| Crystal | Space group | Case | lab value | Functional | Remark | Result |
|---|---|---|---|---|---|---|
| LaYIr₂Al | C2 | - | - | v2-sregTM | - | density of states within about 0.4 eV of the Fermi energy 0.609 states/eV per atom |
| zircon-type yttrium orthovanadate | - | under 1.5 GPa pressure | YVO4 (I41/amd) at ambient pressure: volume 13.28 Å³/atom (diffraction) | DFT (PBEsol) | - | volume per atom 13.0 Å³/atom |
| sellaite (magnesium fluoride) | - | - | bulk modulus 99.1 GPa | DFT (PBEsol) | - | bulk modulus B_0 102 GPa |
| Sr₂MgBN₃ | P4/mmm | - | - | MACE-MPA-0 (machine-learned potential) | - | single-crystal elastic constant C44 15.41 GPa; Poisson's ratio (Voigt–Reuss–Hill average) 0.360; polycrystalline longitudinal elastic wave velocity v_l 5.583 km/s; polycrystalline shear wave velocity 2.610 km/s; Debye temperature (elastic) 346.4 K |
| SnPbGe₇Si | Cm | - | - | PET-OMAD-S (machine-learned potential) | - | volume per atom 25.2 Å³/atom |
| CsYIn₂Br₃Cl₃ | P1 | - | - | HISS | doubtful | harmonic mean of the directional hole effective masses 2.091 m_e |
| LaRhSi2 | R-3m | - | - | DFT (PBEsol) | - | Debye temperature (elastic) 340.1 K |
| Na3Ba2CaP2Sb | Amm2 | - | - | HSE06 hybrid DFT | - | calculated band gap E_g 1.59 eV |